Calculated properties

Mn₃FeV₂Al₂ [Fmmm] by MACE-MPA-0 (machine-learned potential) -> lowest zone-centre optic mode frequency (negative when imaginary) 157.1 cm^-1
Co₂Sb₃ [R3̄c] by DFT-PBEsol -> calculated density 8.598 g/cc, average distance from each atom to its closest neighbor 2.489 Å, lattice parameter a 6.425 Å, lattice parameter c 15.66 Å, ⟨d_NN⟩ (Co site, 6-fold coordination) 2.518 Å
Cu₂SnS₃ [Cc] by DFT (r2SCAN) (remark: doubtful: it includes the strain energy of another functional's geometry) -> formation energy per atom -0.43 eV per atom [expt.: formation enthalpy = -264 kJ/mol (from its formation enthalpy from sulphides)]
Pb₄SnS₂Se₃ [R3̄m] by DFT (r2SCAN) -> mean atomic volume 27.9 A^3/atom